Computed values

crystal  space group  theory  phonon-corrected volume V at 300 K from the r2SCAN meta-GGA [Å³ per atom]  experiment
Al2GeTe  I-42d  r2SCAN, at 300 K with vibrations  26.97  -
Cr3Si-type OsMo3  -  r2SCAN, at 300 K with vibrations  15.44  volume 15.34 Å³/atom (diffraction)
InCdAsS  P3m1  r2SCAN+rVV10, at 300 K with vibrations  26.83  -
α-Ta2SrO6  -  r2SCAN, at 300 K with vibrations  13.31  volume 13.12 Å³/atom (diffraction)
delta′-Ti2N  I41/amd  r2SCAN, at 300 K with vibrations  12.68  volume 12.58 Å³/atom (diffraction)
InAlO3  P63/mmc  r2SCAN, at 300 K with vibrations  10.97  -
stannite HgCu2SiTe4  -  r2SCAN, at 300 K with vibrations  28.30  -
Nb16Ba3O23  Cmmm  r2SCAN, at 300 K with vibrations  13.11  -
ErSiO  R-3m  r2SCAN, at 300 K with vibrations  16.81  -
BiAs  R3m  r2SCAN+rVV10, at 300 K with vibrations  28.13  -
Al3RhLi  Cmcm  r2SCAN+rVV10, at 300 K with vibrations  13.99  -
Al5Y9S21  R3  r2SCAN, at 300 K with vibrations  21.28  -
Sc5Si2Te2  Cmcm  r2SCAN, at 300 K with vibrations  22.82  -
Co2ScB2  I4/mmm  r2SCAN, at 300 K with vibrations  10.23  -
TaLiTeO6  R3  r2SCAN, at 300 K with vibrations  11.46  -
V3Co  Pm-3n  r2SCAN, at 300 K with vibrations  12.38  -
Zr3Ni4Si4  Immm  r2SCAN, at 300 K with vibrations  14.29  -
Sb4Te3  R-3m  r2SCAN+rVV10, at 300 K with vibrations  32.63  -
SrGd2O4  Pnma  r2SCAN, at 300 K with vibrations  15.33  volume 15.12 Å³/atom (diffraction)
VTe4  P4/mcc  r2SCAN+rVV10, at 300 K with vibrations  29.71  -
NiCoSi4  R-3m  r2SCAN, at 300 K with vibrations  12.78  -
GaGd3O6  Cmc21  r2SCAN, at 300 K with vibrations  14.01  volume 13.89 Å³/atom (diffraction)
BeGeP2  I-42d  r2SCAN, at 300 K with vibrations  17.63  -
moganite (SiO2)  -  r2SCAN, at 300 K with vibrations  12.85  volume 12.67 Å³/atom (298 K, diffraction)
CdY2N  Cmcm  r2SCAN, at 300 K with vibrations  20.43  -
SnNiCu2O4  P2/m  r2SCAN, at 300 K with vibrations  12.22  -
geikielite (MgTiO3)  R-3  r2SCAN, at 300 K with vibrations  10.36  volume 10.25 Å³/atom (diffraction)
Mn3LaBa2O7  Pmmm  r2SCAN, at 300 K with vibrations  14.46  -
Al4ZnCa3O10  Pca21  r2SCAN, at 300 K with vibrations  12.89  -
Ca2Hf7O16  R-3  r2SCAN, at 300 K with vibrations  12.31  volume 12.21 Å³/atom (diffraction)
Hf3MgN4  Pm-3m  r2SCAN, at 300 K with vibrations  11.39  -
Ir2Ru  P-3m1  r2SCAN, at 300 K with vibrations  14.07  -